{"compound": "In₂AlSb₃", "space_group": "Imm2", "system": "keeping the Ga₂AlSb₃ lattice", "method": "DFT (PBEsol)", "orientationally averaged effective hole mass (harmonic average) [m_e]": 0.126}
{"compound": "Ag₂PbO₂", "space_group": "C2/c", "system": "uniaxial ε_[100] = -3%, ε_⊥ = 0", "method": "PET-MAD-S 1.6 (machine-learned potential)", "E_strained − E_unstrained [meV atom⁻¹]": 4.206, "stress along the uniaxial loading direction (positive for tension) [GPa]": -2.592}
{"compound": "Cs₄Mg₃CoF₁₂", "space_group": "R3̄m", "method": "PBE+U", "unit-cell edge length a [Å]": 6.174, "cell parameter along the c axis [Å]": 29.94}
{"compound": "SnSi2O6", "space_group": "C2", "system": "-2.4% biaxial strain in the (100) plane", "method": "SevenNet-l3i5 (machine-learned potential)", "E_strained − E_unstrained [meV atom⁻¹]": 3.167, "average in-plane stress (tensile positive) [GPa]": -1.461}
{"compound": "TiCo", "space_group": "Pm-3m", "method": "revTPSS", "theoretical energy gap [eV]": 0.00, "measured": "band gap 0 eV (a metal, no gap)"}
{"compound": "Al2AsSb", "space_group": "R3m", "system": "+1% uniaxial strain along [11-20]", "method": "DFT (PBEsol)", "remark": "without LO-TO splitting", "highest Γ-point phonon frequency [cm^-1]": 354}
{"compound": "Ca2ZnAs2", "space_group": "I4/mmm", "method": "PET-OMAD-S (machine-learned potential)", "remark": "doubtful: the cell is unstable against strain in DFT", "incompressibility [GPa]": 37}
{"compound": "LuScCl₆", "space_group": "R3", "method": "revPBE", "remark": "doubtful: it includes the strain energy of another functional's geometry", "heat of formation [eV atom⁻¹]": -2.23}
{"compound": "Mg₂CdGe₃O₆", "space_group": "Cm", "system": "P = 6 GPa", "method": "DFT (PBEsol)", "unit-cell edge length a [Å]": 13.12, "b lattice parameter [Å]": 2.985, "cell parameter along the c axis [Å]": 7.534, "ρ [g/cm^3]": 5.352, "mean nearest-neighbour distance [Å]": 1.945, "shortest Ge–neighbor distance in the first coordination shell [Å]": 1.851}
{"compound": "KBe2BO3F2", "space_group": "R32", "system": "started as R32", "method": "DFT (PBEsol)", "lowest ω_opt(Γ) (< 0 if imaginary) [cm^-1]": 77.43, "one-third of the trace of the high-frequency dielectric tensor": 2.221, "directionally averaged long-wavelength refractive index": 1.490, "Δn (n_e − n_o)": -0.092, "measured": "refractive index 1.487 (at 400 nm, in the basal plane), size of the birefringence 0.088 (at 400 nm, optically negative)"}
{"compound": "KTaO₃", "space_group": "Cmcm", "method": "MACE-MPA-0 (machine-learned potential)", "heat of formation [eV atom⁻¹]": -2.64, "measured": "KTaO3 (perovskite, Pm-3m): formation enthalpy -2.919 eV/atom (powder, calorimetry)"}
{"compound": "HfTi₂VSi₄", "space_group": "Pmm2", "method": "DFT (PBE)", "mean density of states in a window of roughly ±0.2 eV centred on E_F [states/eV per atom]": 0.564}